Computed values

| crystal | space group | case | method | remark | result | expt. |
|---|---|---|---|---|---|---|
| tetragonal ZnBe2O3 | I-4m2 | - | r2SCAN | - | formation energy -2.4 eV/atom | - |
| rhombohedral MgCo2MnO6 | R3 | - | r2SCAN+U | - | formation energy -1.8 eV/atom | - |
| trigonal Au3Si4P4H | P3m1 | - | r2SCAN | - | shear modulus 29 GPa; Young's modulus 75 GPa | - |
| orthorhombic CaYHf2N4 | Imma | - | r2SCAN, from the optical spectrum | - | plasma energy of the free electrons 4.90 eV | - |
| hexagonal VSe | P6_3/mmc | - | r2SCAN | - | free path beyond which half of the heat is carried at 300 K by the Boltzmann equation in r2SCAN 24.0 nm; share of the heat-carrying phonons' scattering that is by four-phonon collisions at 300 K by the Boltzmann equation in r2SCAN 10.5 %; rise in the lattice thermal conductivity in r2SCAN at 300 K with one isotope of each element 6.1 % | - |
| cubic HfTiNbTc | F-43m | - | PBEsol | - | formation energy -0.1 eV/atom | - |
| orthorhombic Ti3Mo | Immm | - | r2SCAN | - | density 5.98 g/cm³; energy above competing phases 18 meV/atom; cohesive energy 4.97 eV/atom; states at Fermi level 1.21 per eV per atom | - |
| orthorhombic CaNbO2F | Ama2 | - | HSE06 | - | theoretical band gap 2.5 eV | - |
| tetragonal LaOSe | I4_1/acd | - | HSE06 | - | theoretical band gap 1.4 eV | - |
| tetragonal ScNbSn | I4/mmm | - | r2SCAN | the magnetic order is undecided | magnetic moment 0.1 μB/atom | - |
| rhombohedral NH4PbF3 | R3c | - | HSE06 with spin-orbit coupling | - | linear coefficient of the conduction edge's spin splitting in HSE06 1.12 eV Å; overall share of the conduction edge's spins on one axis in HSE06 50 %; excess of the least direct gap over the band gap with spin-orbit coupling in HSE06 0.03 eV; overall share of the valence edge's spins on one axis in HSE06 50 %; valley splitting of the valence edge in HSE06 0.000 meV; share of Rashba's pattern in the conduction edge's spins in HSE06 100 % | - |
| Cu3AuBe4 | R3 | - | r2SCAN | - | bulk modulus 151 GPa | - |
| WSe2 | P-6m2 | - | HSE06+D3 | - | volume 21 Å³/atom | WSe2 (P63/mmc): volume 20.26 Å³/atom (diffraction) |
| HgGe2O5 | C2/c | - | HSE06 | - | theoretical least direct gap 2.97 eV; theoretical band gap with spin-orbit coupling 2.57 eV | - |
| hexagonal Ti2MoC2O (10-10) | P6_3/mmc | - | PBEsol | - | work function 3.7 eV | - |
| orthorhombic CuAuWTe4 | Ama2 | - | Boltzmann equation in r2SCAN+rVV10 | - | share of the lattice thermal conductivity that is tunnelling between modes at 300 K by the Boltzmann equation in r2SCAN 2.46 %; ratio of the best direction's lattice thermal conductivity to the worst's at 300 K by the Boltzmann equation in r2SCAN 2.51; lattice thermal conductivity in its worst direction at 300 K by the Boltzmann equation in r2SCAN 1.02 W/(m K); mean width of the phonons, as a share of their frequency, at 300 K by the Boltzmann equation in r2SCAN 1.55 %; mean lattice thermal conductivity at 300 K by the Boltzmann equation in r2SCAN 1.97 W/(m K) | - |
| Y7ZrW4N16 | Pm | - | r2SCAN | - | volume 15 Å³/atom | - |
| NaSrLaZn3O6 | P1 | - | r2SCAN | - | magnetic moment 0.0 μB/atom | - |
| hexagonal LiVS2 | P6_3/mmc | - | r2SCAN | - | shear modulus 56 GPa; Young's modulus 130 GPa | - |
| LiCo3Ni4Si14 | C2/m | - | r2SCAN | - | bulk modulus 175 GPa | - |
| hexagonal SrNiO3 | P6_3/mmc | - | r2SCAN | - | magnetic moment 0.0 μB/atom | - |
| hexagonal Hf5Si3B (0001) | P6_3/mcm | - | r2SCAN | - | surface energy 2.2 J/m2 | - |
| trigonal Rb2Ba6Pd | P-3m1 | - | optB86b-vdW | - | formation energy -0.1 eV/atom | - |
| orthorhombic Zn2BeO3 | Cmc2_1 | - | HSE06 | - | theoretical band gap 4.0 eV | - |
| NbVB2C | R3m | - | PBEsol | - | density 6.55 g/cm³; energy above competing phases 84 meV/atom; states at Fermi level 0.55 per eV per atom | - |
| monoclinic CuO | P2/m | temperature: 300 | r2SCAN+U | - | share of the heat-carrying phonons' scattering that is by four-phonon collisions at 300 K by the Boltzmann equation in r2SCAN+U 5.9 %; free path beyond which half of the heat is carried at 300 K by the Boltzmann equation in r2SCAN+U 65.8 nm | - |
| orthorhombic Y3Cu3O8 | Cmc2_1 | - | r2SCAN+U | - | density 5.15 g/cm³ | - |
| orthorhombic AlO(OH) | Cmc2_1 | - | HSE06 | - | theoretical band gap 7.2 eV | - |
| WZ InAs | - | temperature: 300, grain: 50 | r2SCAN+rVV10 | - | lattice thermal conductivity in its best direction at 300 K by the Boltzmann equation in r2SCAN 25.26 W/(m K); mean lattice thermal conductivity with one isotope of each element at 300 K by the Boltzmann equation in r2SCAN 24.56 W/(m K); share of the heat-carrying phonons' scattering that is by four-phonon collisions at 300 K by the Boltzmann equation in r2SCAN 27.8 %; free path beyond which half of the heat is carried at 300 K by the Boltzmann equation in r2SCAN 377.5 nm; lattice thermal conductivity along a at 300 K by the Boltzmann equation in r2SCAN 24.15 W/(m K); lattice thermal conductivity along b at 300 K by the Boltzmann equation in r2SCAN 24.15 W/(m K) | InAs (P63mc): thermal conductivity 14 W/(m K) (nanostructure, 70 nm, along c, 295 K, 3-omega on suspended single nanowires) |
| orthorhombic Cs3VTe4 | Cmc2_1 | - | r2SCAN+rVV10 | - | formation energy -0.9 eV/atom | - |
| FeAsO4 | Cmmm | - | r2SCAN+U | - | volume 10 Å³/atom | FeAsO4 (P21/c): volume 12.36 Å³/atom (diffraction) |
| orthorhombic Zn2SnSeSCl4 | Pcca | - | HSE06 | - | theoretical least direct gap 2.57 eV; theoretical band gap with spin-orbit coupling 2.30 eV | - |